Compound	Symmetry	experiment	Method	MLIP atomic volume at 300 K with phonon contributions [A^3/atom]
zirconium(IV) carbide	Fm3̄m	volume = 12.98 Å³/atom (298 K, diffraction)	a learned potential, at 300 K with vibrations, on a structure that the potential relaxed and DFT didn't	12.94
Tb2Rh2In	Immm	-	a learned potential, at 300 K with vibrations, on a structure that the potential relaxed and DFT didn't	21.15
DyMg₅CuAg₃	P4mm	-	a learned potential, at 300 K with vibrations, on a structure that the potential relaxed and DFT didn't	19.63
Li3CoO4	P-1	-	a learned potential, at 300 K with vibrations, on a structure that the potential relaxed and DFT didn't	8.24
BaLa₂PtO₅	P4/mbm	volume = 15.73 Å³/atom (diffraction)	a learned potential, at 300 K with vibrations, on a structure that the potential relaxed and DFT didn't	15.67
Rb₅AgSb₂	R3̄m	-	a learned potential, at 300 K with vibrations, on a structure that the potential relaxed and DFT didn't	41.47
BaCu₄Sb₁₂	Im3̄	-	a learned potential, at 300 K with vibrations, on a structure that the potential relaxed and DFT didn't	25.07
Zr₃Ti₂Ir₃H	P6₃/mcm	-	a learned potential, at 300 K with vibrations, on a structure that the potential relaxed and DFT didn't	15.89
MoGaB	Cmcm	-	a learned potential, at 300 K with vibrations, on a structure that the potential relaxed and DFT didn't	11.68
D022 TiAl3	I4/mmm	-	a learned potential, at 300 K with vibrations, on a structure that the potential relaxed and DFT didn't	15.92
MoCoB₄	P6̄m2	-	a learned potential, at 300 K with vibrations, on a structure that the potential relaxed and DFT didn't	8.70
Ir₅Zn₂SiB₂	P4/mbm	-	a learned potential, at 300 K with vibrations, on a structure that the potential relaxed and DFT didn't	12.37
MoNi3Al4	Im-3m	-	a learned potential, at 300 K with vibrations, on a structure that the potential relaxed and DFT didn't	12.94
Ca₄Pd₇Ge₆	Im3̄m	-	a learned potential, at 300 K with vibrations, on a structure that the potential relaxed and DFT didn't	18.23
Li5Pd4Zn2Ga7	P-3m1	-	a learned potential, at 300 K with vibrations, on a structure that the potential relaxed and DFT didn't	14.40
CaAg₄Zn₈	I4/mmm	-	a learned potential, at 300 K with vibrations, on a structure that the potential relaxed and DFT didn't	16.68
Ba₂Au₃Ge₅	Ibam	-	a learned potential, at 300 K with vibrations, on a structure that the potential relaxed and DFT didn't	22.33
Pr₂MgAu₅Hg₂	R3̄m	-	a learned potential, at 300 K with vibrations, on a structure that the potential relaxed and DFT didn't	21.54
LuNiCd₂	Cmcm	-	a learned potential, at 300 K with vibrations, on a structure that the potential relaxed and DFT didn't	19.40
Sr₃HfBi₅	P6₃/mcm	-	a learned potential, at 300 K with vibrations, on a structure that the potential relaxed and DFT didn't	31.87
MoFe₂B₂	Pmc2₁	-	a learned potential, at 300 K with vibrations, on a structure that the potential relaxed and DFT didn't	9.69
Sr₂Pd₃Ge₄	Cmcm	-	a learned potential, at 300 K with vibrations, on a structure that the potential relaxed and DFT didn't	20.46
LiAuSn	Pnma	LiAuSn (P63/mmc): volume = 19.01 Å³/atom (diffraction)	a learned potential, at 300 K with vibrations, on a structure that the potential relaxed and DFT didn't	18.87
CaAuAl	Pnma	-	a learned potential, at 300 K with vibrations, on a structure that the potential relaxed and DFT didn't	21.26